1. Si2Se in Cmcm: r2SCAN+rVV10 theoretical density 3.27 g/cm3, formation energy ΔE_cp relative to the most competing phases 53 meV per atom, cohesion energy 4.31 eV atom⁻¹, total density of states (TDOS) at E_F 0.01 per eV per atom
2. Rb2Ga2B2P4O16(OH)2 in P1: DFT (r2SCAN) volume per atom 11.5 Å³/atom [measured: Rb2Ga2B2P4O16(OH)2 (P21/c): volume = 12.10 Å³/atom (295 K, diffraction)]
3. As2Te2Se in R-3m, Sb on Se's site: a hydrogen-like model (on r2SCAN+rVV10's band mass) (remark: a hydrogen-like estimate) acceptor ionization energy 0.00 eV, trap depth of the deepest defect level, relative to the nearest band edge 0.00 eV
4. AgHgBr3 in P21/m, (10-2) surface: r2SCAN+D4 (remark: perhaps lowered by a distortion) specific surface energy 0.19 J/m2
5. Li2PtGa in F-43m: DFT (r2SCAN) total magnetic moment per atom 0.00 μ_B/atom
6. Ba7Sr8Pd(O2)16 in P1: r2SCAN0 calculated bandgap energy 4.69 eV
7. K2PdO2 in Immm, neutral vacancy on the O sublattice: DFT (r2SCAN) ΔM_tot per vacancy 0.00 μ_B
8. LiTa6O15 in Pmc21: hybrid DFT (HSE06) total magnetic moment per atom 0.00 μ_B/atom